Computed values

| crystal | symmetry | case | functional | remark | top optical phonon [cm⁻¹] | expt. |
|---|---|---|---|---|---|---|
| yttrium tungsten nitride YWN3 | P21/m | - | DFT-r2SCAN | without LO-TO splitting | 960 | - |
| Zr-Rh-Pd-Au compound ZrRhPdAu | Pmmm | - | DFT-PBEsol | without LO-TO splitting | 199 | - |
| Ta-V-Ga compound TaVGa | Imma | (100) plane strained biaxially by +1% | DFT-r2SCAN | without LO-TO splitting | 394 | - |
| WTiS3Te | P3m1 | - | HSE06+D3(BJ) | without LO-TO splitting | 437 | - |
| L12 Ag3In | - | [001]–[110] shear strain: +1.12% | PET-MAD-S 1.6 (machine-learned potential) | without LO-TO splitting | 145 | - |
| Pb4Bi2O | I4/mmm | - | BLYP | without LO-TO splitting | 96 | - |
| indium(I) sulfide | R-3m | - | PET-MAD-S 1.6 (machine-learned potential) | without LO-TO splitting | 188 | - |
| lead telluride | P63/mmc | (11-20) plane strained biaxially by +2.4% | GFN1-xTB (tight binding) | without LO-TO splitting | 159 | unstrained PbTe (Fm-3m): highest zone-centre phonon = 31.7 cm⁻¹ (a transverse optical mode, at 300 K) |
| Mg-Hg-Sn compound Mg2HgSn | Fm-3m | - | DFT (LDA) | without LO-TO splitting | 173 | - |
| InAl4AsSb4 | R3m | -0.75% [11-20] uniaxial strain | DFT-PBEsol | without LO-TO splitting | 349 | - |
| Mn-Fe compound MnFe2 | Cmcm | - | PET-OMat-S (machine-learned potential) | without LO-TO splitting | 292 | - |
| KAuTe | F-43m | - | PET-MAD-S 1.6 (machine-learned potential) | without LO-TO splitting | 161 | - |
| scandium yttrium bismuth oxide Sc6YBiO12 | R-3 | - | DFT-r2SCAN | without LO-TO splitting | 631 | - |
| In-Sc-Hf compound InSc2Hf | P4/mmm | - | DFT-PBEsol | without LO-TO splitting | 202 | - |
| BaTiF6 | Cmme | on the lattice of BaZrF6 | DFT-r2SCAN | without LO-TO splitting | 542 | - |
| Cs2Mg2PSb | P4mm | - | PET-MAD-S 1.6 (machine-learned potential) | without LO-TO splitting | 291 | - |